Formula, Symmetry, Method, Remark, Magnetization M [μB/atom], experimental value
CePd2Ga3, "P6/mmm, #191", r2SCAN+rVV10, the magnetic order is undecided, 0.00, -
defect chalcopyrite mercury indium selenide, -, r2SCAN+rVV10, -, 0.00, -
Mn2Pd7Sn3, I4/mmm, r²SCAN, -, 0.76, -
MgNi2F6, "P42/mnm, #136", r2SCAN+U, -, 0.00, -
BaSe2S, P21, r2SCAN+rVV10, -, 0.00, -
Ca3NiGe3, "C2/m, #12", r²SCAN, -, 0.00, -
white tin (tin), -, r²SCAN, -, 0.00, -
ZrNiSi, Pnma, r²SCAN, -, 0.00, -
BaIrO3, C2/c, r²SCAN, -, 0.20, "BaIrO3 (9-layer polytype, C2/m): saturation moment per atom 0.006 μB (5 K, magnetisation)"
Sc2Se2S, "C2/m, #12", r2SCAN+rVV10, -, 0.00, -
VWO4, "Pbcn, #60", r2SCAN+U+rVV10, -, 0.50, -
SiSe, Fm-3m, r2SCAN+rVV10, -, 0.00, -
Nb2MoRu, "Fm-3m, #225", r²SCAN, -, 0.00, -
Hf2N2S, "P-3m1, #164", r²SCAN, -, 0.00, -
Nowotny–Juza LiCdP, -, r²SCAN, -, 0.00, -
ZrV3O9, "Cc, #9", HSE06, the magnetic order is undecided, 0.08, -